Computed values

Q: What does DFT (PBEsol) give for Co3PdGeSi in Pmma, #51?
A: The magnetic moment is 0.2 μB per atom.

Q: What does PBE0 give for ordered AlAs0.5Sb0.5 in R3m, #160 (ε_biax = -1% in the (11-20) plane)?
A: The calculated band gap is 1.7 eV.

Q: What does DFT (PBEsol) give for Ga2In5SbAs6 in R3m, #160?
A: The formation energy is -0.2 eV per atom.

In the lab, BaO (Fm-3m) shows a formation enthalpy of -554 kJ/mol (298 K).
Q: What does DFT-LDA give for rock-salt BaO in Fm-3m?
A: The formation energy is -2.8 eV per atom.

Task: estimate the optB88-vdW result for Nb2CAs in Pmc21, #26 (external pressure of 4.5 GPa).
Answer: density of states within about 0.2 eV of the Fermi level 0.459 states/eV per atom

Task: estimate the optB88-vdW result for corundum-type Mg4Ta2O9 in P-3c1 (+2.4% biaxial strain in the (11-20) plane, other dimensions held).
Answer: calculated band gap 4.3 eV

Q: What does DFT (PBE) give for Ga2AsBi in P3m1, #156 (+1% uniaxial deformation along [1-100])?
A: The lattice constant a is 4.329 Å, the lattice constant c is 7.102 Å, the density is 6.144 g/cm³, the mean distance to the nearest neighbour is 2.583 Å, the shortest distance from Ga to its first shell of neighbours is 2.517 Å and the longest distance from Ga to its first shell of neighbours is 2.785 Å.

Q: What does DFT (PBE) give for ordered In0.75Sc0.25N in P-43m, #215 (keeping the Y3ScN4 lattice) (remark: without LO-TO splitting)?
A: The highest zone-center phonon is 527 cm⁻¹.

Task: estimate the DFT (PBEsol) result for Ga7P4As3 in R3 (-0.5% biaxial strain in the (0001) plane) (remark: without LO-TO splitting).
Answer: highest zone-center phonon 374 cm⁻¹

Task: estimate the DFT (PBE) result for AlCoMnZr in F-43m, #216.
Answer: formation energy -0.3 eV per atom

Measurements on PtGe (Pnma) find a volume of 16.14 Å³/atom (diffraction).
Task: estimate the DFT (PBE) result for platinum monogermanide (PtGe) in F-43m, #216.
Answer: volume 22 Å³ per atom

Task: estimate the MACE-MPA-0 (machine-learned potential) result for ScCdS2Cl in P2/m, #10 (remark: without LO-TO splitting).
Answer: highest zone-center phonon 369 cm⁻¹

Q: What does MACE-MPA-0 (machine-learned potential) give for Ge5Si7 in P3m1, #156?
A: The elastic constant C44 is 39.55 GPa, the Poisson's ratio (Hill average) is 0.261, the Vickers hardness (empirical estimate) is 6.820 GPa, the longitudinal speed of sound in a polycrystal is 6.237 km/s, the transverse speed of sound in a polycrystal is 3.544 km/s and the elastic Debye temperature is 421.6 K.

Task: estimate the DFT (PBEsol) result for ordered Sn0.5Ge0.5 in P3m1, #156 (ε_biax = +1.2% in the (0001) plane).
Answer: lattice constant a 4.360 Å, lattice constant c 14.13 Å, density 5.463 g/cm³, mean distance to the nearest neighbour 2.621 Å, shortest distance from Sn to its first shell of neighbours 2.645 Å and longest distance from Sn to its first shell of neighbours 2.807 Å

Q: What does GLLB-SC give for ordered Ge0.75Si0.25O2 in C2/m, #12?
A: The hole mass (harmonic mean over directions) is 1.526 m_e.

Q: What does HSE06 hybrid DFT give for ordered BaZr0.5Ti0.5O3 in P4/mmm, #123?
A: The calculated smallest direct gap is 3.368 eV.